Calculations on Zn2SiO4 (I-42d) (-1% uniaxial strain along [001]) with LDA yield a calculated band gap of 2.9 eV. Experiment gives unstrained Zn2SiO4 (willemite, R-3) a band gap of 5.4 eV.
With rSCAN, we obtain for γ-HZr (No. 131) (remark: doubtful) a mean Fermi velocity of 3.439 10⁵ m/s.
With HSE06, we obtain for Al$_{4}$BInP$_{6}$ (No. 8) an onset of strong absorption (10 per μm) of 3.733 eV, a reflectance at 589 nm of 25.43 %, a refractive index at 589 nm of 3.034, an extinction coefficient at 589 nm of 0.027, a refractive index at 193 nm of 2.180 and an extinction coefficient at 193 nm of 3.179.
With r2SCAN, we obtain for CuHfInPt (No. 216) an energy of formation of -0.6 eV/atom.
Calculations on Al$_{5}$Co$_{4}$Rh (No. 123) with optB88-vdW (remark: doubtful: it includes the strain energy of another functional's geometry) yield an energy of formation of -0.7 eV/atom.
Calculations on Bi$_{3}$Fe$_{3}$O$_{12}$SrTi (No. 146) with PBEsol yield a net moment of 0.6 μB/atom.
With HSE06+D3, we obtain for Ge2H6O2S (Cmcm) (-2.25% uniaxial strain along [010]) a calculated smallest direct gap of 4.309 eV and a hole mass (harmonic mean over directions) of 1.552 m_e.
With vdW-DF-cx, we obtain for Ni$_{3}$Pd$_{3}$Pt$_{2}$ (No. 47) a density of states within about 0.2 eV of the Fermi level of 1.587 states/eV per atom, a spin polarisation near the Fermi level of -48.68 % and a largest spin moment on one atom of 0.716 μB.
With PBEsol, we obtain for Cu$_{3}$Mg$_{5}$ (No. 65) a density of states within about 0.2 eV of the Fermi level of 0.309 states/eV per atom.
Calculations on MgSnGeO5 (C2/c) with PBEsol yield an energy of formation of -1.9 eV/atom.
Calculations on V$_{2}$Zr (No. 191) with r2SCAN yield a volume of 17 Å³/atom. When V2Zr (Fd-3m) is measured, the volume is 17.01 Å³/atom (diffraction).
Calculations on MoTi4N5 (I4/mmm) with SevenNet-0 (machine-learned potential) yield an energy of formation of -1.5 eV/atom.
Calculations on Cu3W13 (Amm2) with r2SCAN+SOC yield an energy of formation of 0.3 eV/atom.
With DD-PBE0, we obtain for pyrite-type O$_{2}$Zn (+3% uniaxial strain along [110]) an onset of strong absorption (10 per μm) of 5.276 eV, a reflectance at 589 nm of 8.417 %, a refractive index at 589 nm of 1.817, an extinction coefficient at 589 nm of 0.000, a refractive index at 193 nm of 1.997 and an extinction coefficient at 193 nm of 0.273.
With r2SCAN, we obtain for GdSc2ZnN (P4/mmm) a density of states within about 0.2 eV of the Fermi level of 0.658 states/eV per atom, a spin polarisation near the Fermi level of -34.70 %, a shear modulus (Hill average) of 64.76 GPa, a Young's modulus (Hill average) of 159.5 GPa, an elastic constant C11 of 175.7 GPa and an elastic constant C12 of 86.28 GPa.
Calculations on C$_{6}$H$_{11}$NO$_{2}$ (No. 33) (at 6 GPa) with HSE06+D3 (remark: doubtful) yield a hole mass (harmonic mean over directions) of 1.583 m_e.